DFT results

Na2HCl (P4/mmm) was studied in PET-OMAD-S (machine-learned potential), where its min. optical phonon freq. at Γ (imag. as negative) equals -73.24 cm⁻¹.

Within GLLB-SC, Rb2Sn2O3 (R-3m) (shear strain of +1.2% between the [1-100] and [0001] directions) is found to have a calculated Eg (direct) of 2.327 eV.

Ba2IrAu (R3m) was studied in SCAN (remark: doubtful: it includes the strain energy of another functional's geometry), where its heat of formation equals -0.39 eV/atom.

Within DFT (PBEsol), HfNb5VN7 (I4mm) is found to have a net spin moment of 0.04 Bohr magnetons per atom.

MnRu2Co3 (C2/m) was studied in DFT (PBEsol) (remark: doubtful), where its ρ_calc equals 10.62 g/cm3, its mean nearest-neighbour (NN) spacing equals 2.477 Å, its cell length a equals 8.326 Å, its lattice constant b equals 2.535 Å, its lattice parameter c equals 7.091 Å and its conventional-cell β equals 114.9 degrees.

Within r2SCAN+D3(BJ), NbPt2S4Se2 (C2/m) (at 1.5 GPa) is found to have a N(E) within ~0.2 eV of EF of 0.455 states/eV per atom.

CrPt5P (P4/mmm) (parallel spin alignment) was studied in DFT (PBEsol), where its V/N equals 14.8 Å³/atom.

CoNi2Zn (P4/mmm) was studied in MS-B86bl, where its N(E) within ~0.2 eV of EF equals 0.603 states/eV per atom, its average Fermi velocity equals 3.980 10⁵ m/s, its spin polarisation near the Fermi level equals -43.06 % and its max. atomic spin moment ms equals 1.895 μ_B.

LuCoNiAs2 (P4/nmm) (on the lattice of LaCoNiAs2) was studied in r2SCAN meta-GGA, where its N(E) within ~0.2 eV of EF equals 0.537 states/eV per atom.

Within r2SCAN meta-GGA, RbCd2Zn2As3 (P-4m2) (in the RbMg2Zn2As3 lattice) is found to have a calculated band gap of 0.69 eV.

Within r2SCAN meta-GGA, AuScO2 (R-3m) is found to have an elastic stiffness coefficient c13 of 112.9 GPa, an elastic stiffness coefficient c33 of 383.0 GPa, an elastic stiffness coefficient c44 of 18.02 GPa, a νH of 0.365, a polycrystalline P-wave velocity of 5.037 km/s and a transverse elastic wave velocity in the polycrystal of 2.319 km/s.

Within HSE06 hybrid DFT, ZnAl2SnO6 (R3) is found to have a heat of formation of -2.36 eV/atom.

Ag2CrS2F (P-3m1) (uudd state) was studied in WC+U, where its net spin moment equals 0.00 Bohr magnetons per atom.

SnPt3Se8 (C2/m) (shear strain of +2.25% between the [010] and [100] directions) was studied in r2SCAN+D3(BJ), where its mean nearest-neighbour (NN) spacing equals 2.530 Å, its smallest first-neighbour distance of selenium equals 2.516 Å and its longest Se bond length in the first coordination shell equals 2.694 Å.

Within LAK, BaSrScSbO6 (R3) is found to have an average electron effective mass of 0.59 m₀.

Within PBEsol+DMFT, TaMo3Se6Te2 (Cm) (-2% uniaxial strain parallel to [100]) is found to have a largest paramagnetic-state d-shell local moment at long times of 0.208 μ_B, a largest unscreened (instantaneous) d-shell local moment of 1.778 μ_B and a ratio of the quasiparticle effective mass to the band mass of 1.077.

Ni3In2Bi (P6/mmm) (ordering with P6/mmm symmetry, 33% of pairs unlike) was studied in MACE-MPA-0 (machine-learned potential) (remark: doubtful: a label or description may not fit the structure that was computed), where its E − E(P-6m2 ordering) equals 13.85 meV per atom.

SiSSe (P2_1/c) (-1% uniaxial strain parallel to [001]) was studied in DFT-LDA, where its calculated Eg (direct) equals 2.470 eV.

H3GaNF3 (Aem2) ((010) in-plane biaxial strain of +2.25%) was studied in WC (remark: doubtful), where its directional harmonic mean hole mass ⟨1/mh*⟩⁻¹ equals 3.140 m₀.

Ni2CuSn (P4/mmm) was studied in PET-OMat-S (machine-learned potential), where its Debye temperature from elastic constants equals 347.6 K.

Cu4PdSn (C2) was studied in DFT (PBEsol), where its calculated band gap equals 0.00 eV.

Within r2SCAN meta-GGA, CdMg3S3Se (Pmm2) is found to have a ρ_calc of 3.098 g/cm3, a mean nearest-neighbour (NN) spacing of 2.480 Å, a cell length a of 4.095 Å, a lattice constant b of 4.095 Å, a lattice parameter c of 11.52 Å and an avg. NN distance at the Mg site (4 neighbors) of 2.490 Å.

Ba3In2O5Se (P4/mmm) was studied in DFT (PBEsol) (remark: without LO-TO splitting), where its highest Γ-point phonon frequency equals 675 cm⁻¹.

Within rev-vdW-DF2, SiBr4 (silicon tetrabromide) (I-43m) (at 0.5 GPa) is found to have an average electron effective mass of 1.15 m₀.

Within HSE06 hybrid DFT, Cs3BiAs6Se12 (P-3) is found to have a ρ_calc of 4.330 g/cm3, a mean nearest-neighbour (NN) spacing of 2.595 Å, a cell length a of 10.07 Å, a lattice parameter c of 8.759 Å and an average distance from the Cs site to the atoms in its nearest-neighbour shell of 3.998 Å.

Cd2WMoN4 (P-6m2) (in the Zn2WMoN4 lattice) was studied in rSCAN, where its calculated Eg (direct) equals 1.610 eV.

Within MACE-MPA-0 (machine-learned potential), TiHfCr (Imma) is found to have a GH of 45.10 GPa, a Young's modulus (Voigt–Reuss–Hill average) of 122.0 GPa, a νH of 0.352, a polycrystalline P-wave velocity of 4.629 km/s, a transverse elastic wave velocity in the polycrystal of 2.211 km/s and a Debye temperature from elastic constants of 289.6 K.

Within HSE06 hybrid DFT, Ta3Tl2S6 (R32) is found to have a N(E) within ~0.4 eV of EF of 0.208 states/eV per atom.

Within DFT (PBEsol), V2FeIr9 (P4/mmm) (remark: not the ground state) is found to have a bulk modulus of 341 GPa.

Na2AgAuTe2 (Ama2) was studied in r2SCAN meta-GGA, where its V/N equals 26.6 Å³/atom.

Within DFT (PBEsol), Sn3Ti3CoSeS (P-6) is found to have a min. optical phonon freq. at Γ (imag. as negative) of -97.86 cm⁻¹.

Within r2SCAN meta-GGA, Hf3Ge2 (P4/mbm) ((001) in-plane biaxial strain of -1.2%) is found to have a calculated band gap of 0.00 eV. In the lab, unstrained Hf3Ge2 (P4/mbm) shows a band gap of 0 eV (metallic, no gap).